Calculated properties

DFT-PBEsol run on tetragonal CsMgAgTe2 (I-4m2) finished: bulk modulus = 23 GPa
rev-vdW-DF2 run on trigonal ZnGeSe2 (P3m1) finished: bulk modulus = 49 GPa
DFT-PBEsol run on ScInW2N6 (Pm) finished: bulk modulus = 110 GPa
PET-OMat-S (machine-learned potential) run on trigonal Al6P2AsSb3 (P3m1) finished: bulk modulus = 59 GPa
PET-OMAD-S (machine-learned potential) run on tetragonal ordered CaS0.2Te0.8 (I-4m2) (remark: doubtful: the cell is unstable against strain in DFT) finished: bulk modulus = 26 GPa
SevenNet-0+D3(BJ) (machine-learned potential) run on monoclinic Na2CdSiSe2Te2 (C2) finished: bulk modulus = 24 GPa
DFT-PBEsol run on orthorhombic NaAuS (Cmcm) finished: bulk modulus = 22 GPa
DFT-PBEsol run on hexagonal NbSi2C3 (P63mc) finished: bulk modulus = 208 GPa
DFT-PBEsol run on monoclinic Ta2VFeCo2 (C2/m) finished: bulk modulus = 262 GPa
DFT-PBEsol run on Na2LiGaI4 (I4/mmm) finished: bulk modulus = 19 GPa
rVV10 run on PN2Br5 (P1) finished: bulk modulus = 6 GPa
PET-OMAD-S (machine-learned potential) run on tetragonal MgCuSi (P4/nmm) finished: bulk modulus = 80 GPa
MACE-MPA-0 (machine-learned potential) run on orthorhombic Hf3Co6AlIn2 (Immm) finished: bulk modulus = 168 GPa
PET-OMat-S (machine-learned potential) run on MgLi2SnSSe3 (Cm) finished: bulk modulus = 34 GPa
DFT-PBEsol run on orthorhombic ordered Cd0.2Hg0.8Te (Imm2) finished: bulk modulus = 42 GPa
DFT (r2SCAN) run on Zr2Ta2CoIrSi4 (C222) (remark: doubtful) finished: bulk modulus = 175 GPa
PET-OMat-S (machine-learned potential) run on half-Heusler HfPtPb finished: bulk modulus = 123 GPa
hybrid DFT (HSE06) run on tetragonal LaRhNiP2 (I-4m2) finished: bulk modulus = 145 GPa
AFQMC run on cubic calcium metagermanate perovskite (Pm-3m) finished: bulk modulus = 213 GPa; vs measured: CaGeO3 (orthorhombic perovskite, Pnma): bulk modulus = 194 GPa (single crystal, high-pressure single-crystal X-ray diffraction)
PET-OMat-S+D3(BJ) (machine-learned potential) run on orthorhombic Ba4Li3AgSb4 (Imm2) finished: bulk modulus = 34 GPa
DFT-PBEsol run on NiIr3 (Pm-3m) finished: bulk modulus = 338 GPa
DFT-PBEsol run on hexagonal Zr3RhCu2Al3 (P-62m) finished: bulk modulus = 141 GPa
MACE-MPA-0 (machine-learned potential) run on rhombohedral FeInF6 (R-3) (remark: not the ground state) finished: bulk modulus = 22 GPa
PET-OMat-S (machine-learned potential) run on trigonal YPd2AgGa2 (P-3m1) finished: bulk modulus = 97 GPa
DFT-PBEsol run on trigonal AlInWO6 (P312) finished: bulk modulus = 229 GPa
PET-OMAD-S (machine-learned potential) run on monoclinic CaY3Pt4Zn2 (C2) finished: bulk modulus = 108 GPa
PET-OMAD-S (machine-learned potential) run on orthorhombic Ca2RhSi (Amm2) finished: bulk modulus = 50 GPa
DFT (LDA) run on SrSF (C2/m) finished: bulk modulus = 61 GPa
MACE-MPA-0 (machine-learned potential) run on Ag2HgGeS2Se2 (C2) finished: bulk modulus = 44 GPa
N12 run on cubic Ba2AlVO6 (Fm-3m) finished: bulk modulus = 172 GPa
MACE-MPA-0 (machine-learned potential) run on V8CrW3 (C2/m) finished: bulk modulus = 223 GPa
DFT-PBEsol run on trigonal TiHg2Cu3 (P-3m1) finished: bulk modulus = 129 GPa